Simulation summary

With DFT (PBEsol), we obtain for TaCu₄Al₃ in P4/mmm, tetragonal a mean atomic volume of 13.2 Å3/atom.
With PET-MAD-S 1.6 (machine-learned potential), we obtain for NbSi6C3Ge4 in R3m a mean atomic volume of 16.7 Å3/atom.
With OFR2, we obtain for LaPtPb₂Si in I4mm, tetragonal a mean atomic volume of 24.2 Å3/atom.
With r2SCAN+D3(BJ), we obtain for C₁₆H₂₄Cl₂N₂O₄ in P1̄, triclinic (+2% (001) biaxial strain) a mean atomic volume of 8.6 Å3/atom. Experiment gives unstrained C16H24Cl2N2O4 (P-1) a volume of 8.71 Å³/atom (100 K, diffraction).
With rev-vdW-DF2, we obtain for TaSi₂C₃ in P3m1, trigonal a mean atomic volume of 11.0 Å3/atom.
With DFT (PBEsol), we obtain for BaSnBi₂ in Cmcm, orthorhombic a mean atomic volume of 33.6 Å3/atom.
Calculations on Cs4AuH3 in Pmmm with PET-OMat-S (machine-learned potential) yield a mean atomic volume of 38.7 Å3/atom.
Calculations on Pt₂In₃ in P3̄m1, trigonal with PET-OMAD-S (machine-learned potential) yield a mean atomic volume of 19.8 Å3/atom.
Calculations on Cd₃ZnSTe₃ in R3m, rhombohedral with PET-OMat-S (machine-learned potential) yield a mean atomic volume of 31.9 Å3/atom.
With r2SCAN meta-GGA, we obtain for Ge4SSeTe2 in C2/m a mean atomic volume of 23.6 Å3/atom.
With LAK, we obtain for V2SiAs2S2 in P-6m2 a mean atomic volume of 18.2 Å3/atom.
Calculations on Sc₄InGaC₂ in R3̄m, rhombohedral with r2SCAN meta-GGA yield a mean atomic volume of 17.8 Å3/atom.
Calculations on UO₂Br in Cmcm, orthorhombic (+0.8% uniaxial deformation along [100]) with vdW-DF2 yield a mean atomic volume of 22.6 Å3/atom. Experimentally, unstrained UO2Br (Cmcm) has a volume of 20.63 Å³/atom (diffraction).
Calculations on Li₇Mn₅O₁₂ in P2/m, monoclinic (-2% (100) biaxial strain) with DFT (PBEsol) yield a mean atomic volume of 7.8 Å3/atom.
With r2SCAN meta-GGA, we obtain for Sc₅SeS₄ in Immm, orthorhombic (-1% uniaxial deformation along [100]) a mean atomic volume of 18.1 Å3/atom.
With MACE-MPA-0 (machine-learned potential), we obtain for MgZn₃Cd₆S₂Te₈ in P1, triclinic a mean atomic volume of 32.0 Å3/atom.
Calculations on Hg₂Cd₄S₃Se₃ in P3m1, trigonal with Stillinger-Weber (force field) yield a mean atomic volume of 26.3 Å3/atom.
With r2SCAN+D3(BJ), we obtain for RbCdCl₂Br in P4/mmm, tetragonal (-1% uniaxial deformation along [001]) a mean atomic volume of 29.2 Å3/atom.
Calculations on HgCuSSe in P3m1, trigonal with r2SCAN meta-GGA yield a mean atomic volume of 22.9 Å3/atom.
With r2SCAN meta-GGA, we obtain for Sc₂TaNbO₈ in Pnc2, orthorhombic (-1.2% (001) biaxial strain) a mean atomic volume of 11.4 Å3/atom.
With DFT (PBEsol), we obtain for V₈CrMo in C2/m, monoclinic a mean atomic volume of 13.0 Å3/atom.
Calculations on LiCu₃ in Pm3̄m, cubic with DFT (PBEsol) yield a mean atomic volume of 11.4 Å3/atom.
Calculations on In₃Al₂P₅ in C2/m, monoclinic (+1.2% (001) biaxial strain) with DFT (PBEsol) yield a mean atomic volume of 18.8 Å3/atom.
Calculations on PbSi6CGe6 in Cm (+0.5% biaxial strain in the (001) plane) with r2SCAN meta-GGA yield a mean atomic volume of 20.5 Å3/atom.